DFT results

| Compound | Space group | System | experimental value | Functional | Remark | Result |
|---|---|---|---|---|---|---|
| SrSi2 | P6/mmm | - | - | GGA-PBE | without LO-TO splitting | highest-frequency Γ mode without LO–TO splitting 380 cm⁻¹ |
| wurtzite GaN | P63mc | +1.6% biaxial strain in the (11-20) plane, other dimensions held | unstrained GaN (wurtzite, P63mc): band gap 3.4 eV (optical) | HSE06@PBE | - | theoretical bandgap 2.9 eV |
| Cu3Au-type Au3Pd | - | - | - | EAM (force field) | - | average volume per atom 16 Å3/atom |
| half-Heusler MgCuSn | - | - | - | DFT-LDA | without LO-TO splitting | highest-frequency Γ mode without LO–TO splitting 238 cm⁻¹ |
| wurtzite AlSb | - | - | AlSb (zincblende, F-43m): hole mass 0.4 m_e (300 K), shear modulus 31.1 GPa (isotropic polycrystal average), Young's modulus 79.4 GPa (isotropic polycrystal average) | GGA-PBEsol | - | mh* (harmonic average over directions) 0.209 m₀; G_VRH 28.02 GPa; E_VRH 71.63 GPa; elastic stiffness coefficient c11 95.09 GPa; elastic stiffness coefficient c12 37.41 GPa |
| Ca4SO3 | Pm-3m, No. 221 | - | - | GGA-PBEsol | - | transverse wave speed cT in a polycrystalline solid 4.523 km s⁻¹; Debye characteristic temperature from elastic data 589.3 K |
| zinc-blende BN | - | at 6 GPa | - | PBE+D3 | - | mh* (harmonic average over directions) 0.522 m₀ |
| CuAlTe2 | R-3m, No. 166 | - | - | SevenNet-l3i5 (machine-learned potential) | without LO-TO splitting | highest-frequency Γ mode without LO–TO splitting 262 cm⁻¹ |